Computed values

Task: estimate the HSE06 result for Ti4Co5Cu (P4/mmm).
Answer: calculated energy gap 0.00 eV

Task: estimate the HSE06 result for SnReMo2S8 (Cm).
Answer: average DOS within approximately ±0.4 eV of the Fermi level 0.056 states/eV per atom

Task: estimate the PBEsol result for a neutral Pt vacancy (5-fold site) in Sr3Pt4Ga7 (P-1) (28-atom cell).
Answer: average DOS within approximately ±0.4 eV of the Fermi level 0.439 states/eV per atom

Task: estimate the HSE06 result for AgCs2Cl(001) (Cmcm) (4.9-Å-thick slab).
Answer: calculated smallest direct gap 1.268 eV

Task: estimate the MACE-MPA-0+D3(BJ) (machine-learned potential) result for HfGeO4 (I41/amd).
Answer: Voigt–Reuss–Hill shear modulus 79.51 GPa, Young's modulus (Voigt–Reuss–Hill average) 211.8 GPa, elastic stiffness coefficient c11 363.2 GPa, elastic stiffness coefficient c12 85.93 GPa, elastic stiffness coefficient c13 142.3 GPa and elastic stiffness coefficient c33 443.9 GPa

Q: What does BEEF-vdW give for Zn2Au2Sr (I4/mmm)?
A: The average DOS within approximately ±0.4 eV of the Fermi level is 0.416 states/eV per atom.

Q: What does r2SCAN give for a neutral O vacancy (site 2 of 4) in Lu2ZnO4 (C2/m) (28-atom cell, from the pure elements)?
A: The formation energy E_f is 5.36 eV.

Q: What does r2SCAN give for Fe5Co4Si3 (Imm2)?
A: The average volume per atom is 10.8 Å³/atom.

Q: What does PBEsol give for CrWNb2C2(110) (P4mm) (11.1-Å-thick slab)?
A: The work function is 4.55 eV.

Q: What does PBEsol give for the (001) surface of RuRh2 (I4/mmm) (17.0 Å film)?
A: The calculated energy gap is 0.00 eV.

Q: What does SCAN give for Fe3LaSr2O9 (P-3m1) (remark: doubtful: it includes the strain energy of another functional's geometry)?
A: The E_f is -2.53 eV atom⁻¹.

Task: estimate the r2SCAN+rVV10 result for Cu2ZnO4 (R3m).
Answer: average DOS within approximately ±0.4 eV of the Fermi level 0.648 states/eV per atom

Q: What does vdW-DF-cx give for an atomically thin sheet of PtLaI (P-3m1) (1-layer)?
A: The E_f is -1.43 eV atom⁻¹.

Q: What does optPBE-vdW give for IrNi6Cu5 (Immm) (remark: doubtful: it includes the strain energy of another functional's geometry)?
A: The E_f is 0.07 eV atom⁻¹.

Q: What does r2SCAN give for Pb on the Ag site in Ag2MgGeS4 (Pmn21) (12.5% Pb substitution)?
A: The a is 7.676 Å, the cell length b is 7.149 Å, the unit-cell parameter c is 6.693 Å, the average of the 4 shortest interatomic distances from the doping site is 2.826 Å and the relative change in mean atomic volume is 2.604 %.

Task: estimate the mBEEF result for the (001) surface of Ni2SnAs (Pmmn) (13.0 Å film).
Answer: average DOS within approximately ±0.2 eV of the Fermi level 0.573 states/eV per atom

Q: What does LDA give for alpha-MoB2 (P6/mmm)?
A: The average DOS within approximately ±0.4 eV of the Fermi level is 0.487 states/eV per atom.

Q: What does r2SCAN+rVV10 give for a neutral Te antisite on the As site in Sr4As2Te (I41/amd) (28 atoms per supercell, pure elements as reference)?
A: The formation energy E_f is -0.18 eV.

Task: estimate the vdW-DF-cx result for Sr8N4O (F-43m) (remark: without LO-TO splitting).
Answer: ω_max(Γ) 438 cm^-1

Q: What does HSE06 give for a neutral Ge vacancy in K2BeGeTe4 (I-4) (32-atom cell)?
A: The calculated maximum bandgap in the neighbourhood of the Fermi energy is 1.578 eV and the calculated HOMO-LUMO gap is 1.578 eV.

Q: What does PBEsol give for NbYSi(100) (I4/mmm) (7.9-Å-thick slab)?
A: The work function is 3.58 eV.

Q: What does HSE06 give for Sn substituting for In in MgHf4InC2 (P-6m2) (1 in 4)?
A: The average DOS within approximately ±0.4 eV of the Fermi level is 0.330 states/eV per atom.

Q: What does PBEsol give for Ag2Pd9Cr (P4/mmm) (remark: not the ground state)?
A: The average DOS within approximately ±0.4 eV of the Fermi level is 1.128 states/eV per atom, the spin polarisation near the Fermi level is 21.07 % and the largest local spin magnetic moment μ_spin is 2.687 Bohr magnetons.

Task: estimate the vdW-DF2 result for Cr2ZnGeO6 (R3).
Answer: largest local spin magnetic moment μ_spin 2.809 Bohr magnetons

Q: What does HSE06 give for Ti4ZnGeC2 (P-6m2) (remark: doubtful: it includes the strain energy of another functional's geometry)?
A: The E_f is -0.80 eV atom⁻¹.

Q: What does PBEsol give for CdGeAs2 (Cm)?
A: The average volume per atom is 25.6 Å³/atom.

Q: What does PBEsol give for Zr on the U site in Ru2USi2 (C2/m) (1 out of 6)?
A: The average DOS within approximately ±0.4 eV of the Fermi level is 1.085 states/eV per atom, the spin polarisation near the Fermi level is 9.96 %, the net μ_spin per cell is 1.397 Bohr magnetons and the largest local spin magnetic moment μ_spin is 1.576 Bohr magnetons.

Task: estimate the r2SCAN result for Rb on the K site (3-fold site) in NbK7As4 (Pmn21) (1 out of 14).
Answer: calculated maximum bandgap in the neighbourhood of the Fermi energy 1.551 eV and calculated HOMO-LUMO gap 1.551 eV
Measurements on undoped NbK7As4 (Pmn21) find a band gap of 1.8 eV.

Q: What does PBEsol give for a (110) film of Hf3RhCu2 (about 9 Å thick ({110} on the underlying cubic axes), with Ni for the outermost Cu)?
A: The ⟨d_NN⟩ is 2.613 Å, the distance between the outermost atomic planes is 6.989 Å and the first-neighbor distance from a substitutional site to the film's host atoms is 2.516 Å.

Task: estimate the BEEF-vdW result for Au on the Cu site (4-fold site) in Cu3MgBa2Sb4 (C222) (1 out of 9) (remark: doubtful: it includes the strain energy of another functional's geometry).
Answer: substitution energy E_sub -0.43 eV

Q: What does WC give for the (101) surface of NbPd2Al3 (P4/mmm) (14.1 Å film)?
A: The work function is 4.48 eV.

Task: estimate the BLYP result for La2Ir4InGa3 (P-4m2).
Answer: B_0 110 GPa